First-principles data

scandium indium aluminum nitride (Sc2InAl3N6) (P-3m1), +1.6% biaxial (0001) strain at constant perpendicular cell length by AM05 => computed smallest direct gap 1.951 eV
hafnium niobium nitride (Hf2NbN) (Cmmm) by r²SCAN => volume 16.4 Å³/atom
Ba2SH2 (I4/mmm) by r²SCAN => formation energy -1.29 eV/atom
scandium lanthanum gallium oxide (Sc4La3GaO12) (P-1) by PBEsol => bulk modulus 137 GPa
Sc2Au2CuZnAl2 (P-4m2) by HSE12 => volume 16.6 Å³/atom
FePt2Ni (P4/mmm) by rev-vdW-DF2 => computed band gap 0.00 eV
RuIn2 (Fddd) by PBEsol => bulk modulus 134 GPa
strontium lead oxide (Sr2PbO4) (I4/mmm) by RS-DDH => computed smallest direct gap 3.729 eV; vs expt.: Sr2PbO4 (Pbam): optical gap 1.75 eV (roughly, at room temperature, by diffuse reflectance, on a powder)
Sn3Si4C3 (R3m), +1% biaxial strain in the (0001) plane by PBEsol => volume 17.8 Å³/atom
HfTiMnAu (P4mm) by PBEsol => bulk modulus 170 GPa
tantalum gallium antimonide (Ta6GaSb) (Pm-3) by PBEsol => density of states within about 0.2 eV of the Fermi level 1.179 states/eV per atom
RbLiZnF6 (P312), -1.5% uniaxial strain along [0001] by r²SCAN => mean transverse strain 0.446 %
SrYAl4 (F-43m), +0.5% biaxial strain in the (110) plane by HSE06 => volume 21.9 Å³/atom
silver cadmium indium selenide (AgCd2InSe4) (Cm) by PBEsol => formation energy -0.45 eV/atom
niobium titanium silicide (NbTiSi4) (C2/m) by HISS => bulk modulus 180 GPa
indium gallium arsenide (InGaAs2) (Cm) by MACE-MPA-0 (machine-learned potential) (remark: without LO-TO splitting) => highest zone-center phonon frequency 235 cm-1